DFT results

Formula; Space group; System; Theory; Remark; Result; experimental value
Cr₄Cu₃LaO₁₂; Im-3, no. 204; -; r2SCAN; -; enthalpy of formation -2.0 eV per atom; -
Co₃Mn₂Si; Cmmm, no. 65; -; r2SCAN; -; net magnetization 1.5 Bohr magnetons per atom; -
LiSr4CuO4(CO3)2; I-42m; -; r2SCAN+rVV10; -; enthalpy of formation -2.4 eV per atom; -
NaCl-type TeYb; -; -; r2SCAN; -; "crystal density 8.08 g/cm3; energy relative to competing phases -217 meV/atom; cohesive energy of the solid 3.97 eV per atom"; -
Cs₃I₇Sn₂; I4/mmm, no. 139; -; r2SCAN+rVV10; -; enthalpy of formation -1.2 eV per atom; -
TbSb; Pm-3m; -; r2SCAN; -; cell volume per atom 27 Å3/atom; TbSb (Fm-3m): volume = 29.36 Å³/atom (diffraction)
Al₂OY₆; Fm-3m, no. 225; -; r2SCAN; -; "crystal density 4.57 g/cm3; energy relative to competing phases 77 meV/atom; cohesive energy of the solid 4.72 eV per atom; DOS at the Fermi level 0.67 per eV per atom"; -
HfTi3N; Pmn21; (010) surface; r2SCAN; -; γ_surf 2.0 J/m2; -
MnGa2Se4; I-4; (100) surface; r2SCAN; -; IP 5.9 eV; -
L12 TiZn₃; -; -; r2SCAN; -; "crystal density 6.95 g/cm3; energy relative to competing phases 1 meV/atom; cohesive energy of the solid 2.50 eV per atom; DOS at the Fermi level 0.62 per eV per atom"; -
LaRhSbO6; P312; -; r2SCAN; the magnetic order is undecided; "maximum local magnetic moment 0.52 Bohr magnetons; μ0M 0.09 T; energy advantage of parallel spin alignment over the best alternative arrangement 0.0 meV per magnetic atom"; -
KAlTiO4; P31c; gap: own; MPB, on r2SCAN; -; shortest anomalous-dispersion wavelength λ_min of a waveguide 822 nm; -
Cd₃O₄Sr; Imm2, no. 44; -; Boltzmann equation in r2SCAN; -; "Wigner coherence term as a fraction of the total lattice thermal conductivity at room temperature (r2SCAN, Boltzmann transport) 7.17 %; lattice thermal conductivity anisotropy ratio κ_max/κ_min at room temperature (BTE, r2SCAN) 2.44; lowest principal lattice thermal conductivity at room temperature from the phonon Boltzmann equation with r2SCAN force constants 3.43 W/(m·K); average frequency-normalised phonon linewidth at room temperature (Boltzmann transport, r2SCAN) 6.58 %; r2SCAN direction-averaged lattice thermal conductivity κL at room temperature 5.23 W/(m·K)"; -
Cd₃Ni₂Sc₂; Cmmm, no. 65; -; r2SCAN; -; "shear modulus G 30 GPa; E-modulus 80 GPa"; -
HfW7; Im-3m; -; r2SCAN; -; "crystal density 18.64 g/cm3; energy relative to competing phases 80 meV/atom; cohesive energy of the solid 7.75 eV per atom; DOS at the Fermi level 0.33 per eV per atom"; -
Lu₂NS; P6₃/mmc, no. 194; (10-13) surface; r2SCAN; -; work function Φ 2.9 eV; -
CoGeTa; Pnma, no. 62; -; r2SCAN; -; "crystal density 12.56 g/cm3; energy relative to competing phases 111 meV/atom; cohesive energy of the solid 5.88 eV per atom; DOS at the Fermi level 0.22 per eV per atom"; -
AsIn₂Sb; I-42d, no. 122; -; HSE06+D3; -; net magnetization 0.0 Bohr magnetons per atom; -
NiO₄S; Pnma, no. 62; -; r2SCAN+U; -; "maximum local magnetic moment 1.72 Bohr magnetons; μ0M 0.00 T; energy advantage of parallel spin alignment over the best alternative arrangement -7 meV per magnetic atom"; NiO4S (orthorhombic, Cmcm): ordered moment = 2.1 μB (for Ni, 4.2 K)
C₂GaTi₄; Cmcm, no. 63; -; r2SCAN, Reuss's bound at 300 K; -; bulk modulus (Reuss bound) at room temperature calculated with r²SCAN 171.6 GPa; -
O₉SrV₄; P4/n, no. 85; -; r2SCAN; without LO-TO splitting; maximum zone-center phonon frequency (no LO-TO splitting) 1038 cm⁻¹; -
MnRhGe; Ima2; -; r2SCAN; -; "width of the hyperbolic energy window 0.00 eV; C* (CIE L*C*h) 5; lightness L* 75; redness (a*) 4; CIELAB b* -3; smallest principal plasma frequency ħω_p 2.11 eV"; -
Tb2MgSe4; Fd-3m; -; r2SCAN; -; "crystal density 5.52 g/cm3; energy relative to competing phases 6 meV/atom"; -
Ag4HfTe4; I-42m; -; full matrix elements in PBEsol, on HSE06's bands; -; μp (full-matrix-element calculation) 100 cm²/(V s); -
MnO₃Te; Pnma, no. 62; -; r2SCAN+U; -; enthalpy of formation -1.5 eV per atom; -
ScNi5; P6/mmm; -; r2SCAN; -; cell volume per atom 12 Å3/atom; volume = 12.34 Å³/atom (diffraction)
CaN₄Ta₂; Ama2, no. 40; -; r2SCAN; -; "shear modulus G 111 GPa; E-modulus 269 GPa"; -
Cu₂MgO₅Si; C2/m, no. 12; temperature: 300; Boltzmann equation in r2SCAN+U; -; "r2SCAN+U BTE mode-averaged phonon linewidth normalized by frequency at room temperature 2.36 %; coherence fraction κC/κL at room temperature (r2SCAN+U, BTE) 7.05 %"; -
CaCd2O3; Immm; -; derived from AMSET without the carriers' screening of phonons (r2SCAN's bands fitted to HSE06's, with spin-orbit coupling), and from the phonons' Boltzmann equation (r2SCAN); -; p-type zT_max at 900 K with κ_lat extrapolated from 300 K 0.406; -
GeSe₃Tl₂; P-1, no. 2; -; r2SCAN; -; net magnetization 0.0 Bohr magnetons per atom; -
AlInLi₂Te₄; I-4, no. 82; -; r2SCAN; -; enthalpy of formation -0.8 eV per atom; -
chalcopyrite MgSnAs2; I-42d; temperature: 300, grain: 20, mass of: As, mass: 121.8; Boltzmann equation in r2SCAN+rVV10, with As's mass set to 121.8; -; "orientation-averaged phonon thermal conductivity at room temperature from the Boltzmann transport equation using r²SCAN and a modified mass for one element 13.69 W/(m·K); largest principal value of the r2SCAN BTE lattice thermal conductivity tensor at room temperature with the mass of one element artificially altered 14.36 W/(m·K); minimum over directions of the lattice thermal conductivity κl at room temperature from r2SCAN Boltzmann transport with mass substitution on one element 13.35 W/(m·K); r2SCAN-BTE phonon thermal conductivity anisotropy factor (highest/lowest direction) at room temperature after changing the atomic mass of one element 1.08; isotopically pure average lattice thermal conductivity at room temperature (r2SCAN, BTE, one element's mass changed) 13.88 W/(m·K); r²SCAN BTE mode-averaged phonon linewidth normalized by frequency at room temperature with mass substitution on one element 0.76 %"; -